{"compound": "(310) TaCuNa2Se4 surface", "space_group": "P-42m", "method": "r2SCAN", "remark": "perhaps lowered by a distortion", "surface energy [J/m2]": 0.3}
{"compound": "LiCuMnCl4", "space_group": "Imma", "method": "r2SCAN+U+rVV10", "shear modulus [GPa]": 17, "Young's modulus [GPa]": 44}
{"compound": "CdAg2GeTe3Se", "space_group": "Cm", "method": "HSE06+D3", "volume [Å³/atom]": 29}
{"compound": "cubic perovskite MoBaO3", "system": "spin-unpolarized", "method": "r2SCAN", "formation energy [eV/atom]": -2.6, "experiment": "MoBaO3 (cubic perovskite, Pm-3m): formation enthalpy -1228 kJ/mol (powder, 298.15 K, oxygen bomb calorimetry)"}
{"compound": "CuZr3S", "space_group": "Cmcm", "method": "r2SCAN", "density [g/cm³]": 6.39, "energy above competing phases [meV/atom]": 18, "cohesive energy [eV/atom]": 5.59, "states at Fermi level [per eV per atom]": 0.97}
{"compound": "(100) NiScP surface", "space_group": "Pnma", "system": "spin-unpolarized", "method": "r2SCAN", "surface energy [J/m2]": 2.0}
{"compound": "BaNb2O6 (barium metaniobate)", "space_group": "Pmma", "method": "r2SCAN", "formation energy [eV/atom]": -3.1}
{"compound": "Ca3Ni2Ga9", "space_group": "Immm", "system": "(010) surface, no spin", "method": "r2SCAN+rVV10", "surface energy [J/m2]": 1.1}